When ZrC (Fm-3m) is measured, the zone-centre TO phonon is 13 THz (zone-centre optical mode, TO and LO not distinguished). Within PBEsol, rock-salt ZrC (space group Fm-3m) (remark: without LO-TO splitting) is found to have a highest Γ-point phonon frequency of 440 cm-1. Within PBE, a freestanding sheet of iron cobalt telluride FeCoTe2 (remark: doubtful) is found to have a work function of 3.91 eV. the barium yttrium arsenide BaYAs (space group I4/mmm) (+2% (110) biaxial strain, out-of-plane dimension fixed) was studied in PBEsol, where its average DOS within approximately ±0.2 eV of the Fermi level equals 1.073 states/eV per atom. the tantalum chromium molybdenum nitride TaCrMo4N6 (space group P3m1) was studied in PET-OMat-S (machine-learned potential), where its cell volume per atom equals 10.0 Å³/atom. Within PBE, the Hf-Co compound HfCo2 (space group Fd-3m) (external pressure of 6 GPa) is found to have an average DOS within approximately ±0.2 eV of the Fermi level of 1.371 states/eV per atom. Within PET-MAD-S 1.6+D3(BJ) (machine-learned potential), Zr2SiGeO8 (space group Pmmm) is found to have a cell volume per atom of 10.8 Å³/atom. Ti2TaC2Si (space group P6_3mc) was studied in PBE, where its E_f equals -0.79 eV per atom. the yttrium zinc carbide YZn3C2 (space group P6/mmm) was studied in r2SCAN+rVV10, where its average DOS within approximately ±0.2 eV of the Fermi level equals 0.388 states/eV per atom. the tin lead silicide Sn2PbSi (space group R3m) was studied in r²SCAN, where its cell volume per atom equals 32.7 Å³/atom. Experimentally, unstrained InP (zinc blende (B3), F-43m) has a highest zone-centre phonon of 306.9 cm⁻¹ (confocal micro-Raman). Within PBE, wurtzite indium phosphide (space group P6_3mc) (sheared by +4.5% between the [11-20] and [1-100] axes) (remark: without LO-TO splitting) is found to have a highest Γ-point phonon frequency of 314 cm-1. Within r²SCAN, LaTaN2O (space group Fmmm) (remark: doubtful) is found to have a directional harmonic mean hole mass ⟨1/mh*⟩⁻¹ of 0.318 m₀. LiH2AlCO5 (space group Imma) was studied in HSE06@PBE, where its calculated bandgap equals 7.46 eV. the W-Nb compound WNb3 (space group P4/mmm) was studied in revPBE, where its average DOS within approximately ±0.2 eV of the Fermi level equals 1.163 states/eV per atom. spinel Sn3N4 (space group Fd-3m) was studied in PBE, where its effective mass of electrons equals 0.09 m₀. In the lab, MnSi (P213) shows a saturation moment per atom of 0.2 μB (magnetization measurement). B20 manganese monosilicide was studied in r²SCAN (remark: doubtful: the run may have ended in a false, metastable or unconverged electronic or spin state), where its magnetic moment per atom equals 0.94 μ_B/atom. Within PBE, the ruthenium palladium germanide RuPdGe (space group P4/nmm) (+3% (001) biaxial strain) is found to have an a-axis lattice constant of 3.968 Å, a c of 6.086 Å, a theoretical density of 9.709 g/cm3, a mean NN distance of 2.474 Å, a smallest first-neighbour distance of germanium of 2.459 Å and a maximum first-shell Ge–neighbour separation r_max of 2.864 Å. Within PBE, ordered Ga0.5Al0.5As (space group P3m1) is found to have a calculated minimum vertical band gap of 0.591 eV. ordered Ga0.75Al0.25P (space group Cm) (+1% (010) biaxial strain) was studied in MS2, where its calculated minimum vertical band gap equals 2.246 eV. Within GFN1-xTB (tight binding), Ag2ClI (space group R-3m) is found to have a bulk modulus of 56 GPa. In the lab, unstrained YAlO3 (Pnma) shows a refractive index of 1.95 (single crystal, at 370 nm, Ce-activated) and a size of the birefringence of 0.017 (single crystal, at 589 nm). In the lab, unstrained YAlO3 (orthorhombic distorted perovskite (Pbnm), Pnma) shows an electronic permittivity of 3.7 (single crystal, along c, 300 K, spectroscopic ellipsometry). yttrium orthoaluminate (space group R32) (uniaxial strain ε = -2% along [0001]) was studied in PBEsol, where its frequency of the lowest Γ-point optical mode (negative values denote imaginary frequencies) equals 119.0 cm-1, its mean clamped-ion dielectric constant equals 3.992, its isotropically averaged refractive index n(λ → ∞) equals 1.998 and its refractive index difference ne − no equals -0.091. ordered Al0.2Ga0.8As (space group R3m) was studied in MACE-MPA-0 (machine-learned potential), where its polycrystalline shear modulus in the Voigt-Reuss-Hill approximation equals 33.73 GPa, its isotropic Young's modulus in the Voigt–Reuss–Hill (VRH) scheme equals 86.93 GPa, its isotropic Poisson ratio (VRH) equals 0.289, its empirically estimated Vickers hardness equals 5.093 GPa, its polycrystalline P-wave velocity equals 4.867 km/s and its polycrystalline shear wave velocity equals 2.653 km/s. Within LDA, the lanthanum gold oxide LaAuO2 (space group P-6m2) is found to have a calculated bandgap of 0.00 eV. the Sc-In compound Sc2In (space group P6_3/mmc) (-3.6% (10-10) biaxial strain, out-of-plane dimension fixed) was studied in PBEsol, where its average DOS within approximately ±0.2 eV of the Fermi level equals 1.329 states/eV per atom, its strain energy equals 33.56 meV/atom and its mean in-plane stress σ∥ (positive = tensile) equals -7.183 GPa. Within PBEsol, WSO6 (space group P4/mmm) is found to have an E_f of -1.01 eV per atom.